## Zn3Zr (space group Pm-3m)
PET-MAD-S 1.6 (machine-learned potential) results
remark: without LO-TO splitting
highest Γ-point phonon frequency: 230 1/cm

## CuPt-ordered GaP0.5As0.5, under biaxial strain of +0.75% in the (11-20) plane
PET-OMat-S (machine-learned potential) results
remark: without LO-TO splitting
highest Γ-point phonon frequency: 331 1/cm

## PtHfS4 (space group P2/m), under uniaxial strain of -1% in the [100] direction
MACE-MPA-0+D3(BJ) (machine-learned potential) results
remark: without LO-TO splitting
highest Γ-point phonon frequency: 342 1/cm

## AlN (space group F-43m), +1.5% uniaxial strain along [111], other dimensions held
PBE results
remark: without LO-TO splitting
highest Γ-point phonon frequency: 633 1/cm
observed: AlN (F-43m): highest zone-centre phonon = 646 cm⁻¹ (film, infrared spectroscopic ellipsometry)

## ScAlN2 (space group R-3m), +2% uniaxial strain along [11-20]
PBEsol results
remark: without LO-TO splitting
highest Γ-point phonon frequency: 674 1/cm

## GaScSi2O7 (space group C2)
PBE results
remark: without LO-TO splitting
highest Γ-point phonon frequency: 1096 1/cm

## SrCo2CO (space group Fmmm)
PET-OMat-S (machine-learned potential) results
remark: doubtful: it relaxed to a cell whose proportions differ from the given one's by over 8%; without LO-TO splitting
highest Γ-point phonon frequency: 866 1/cm

## Pb2HfTiO6 (space group P4mm), +1.5% biaxial strain in the (100) plane
PBE results
remark: without LO-TO splitting
highest Γ-point phonon frequency: 734 1/cm

## ordered Ge0.125Si0.875 (space group P-43m), under biaxial strain of -3.6% in the (001) plane
PBE results
remark: without LO-TO splitting
highest Γ-point phonon frequency: 517 1/cm

## GaIn2BiO6 (space group R3)
PBE results
remark: without LO-TO splitting
highest Γ-point phonon frequency: 575 1/cm

## moly disulfide (MoS2), 2D form, uniaxial ε = +1.5% along the shortest lattice translation
PBEsol results
remark: without LO-TO splitting
highest Γ-point phonon frequency: 470 1/cm

## alpha-tungstia (space group P4/nmm)
r²SCAN results
remark: without LO-TO splitting
highest Γ-point phonon frequency: 1056 1/cm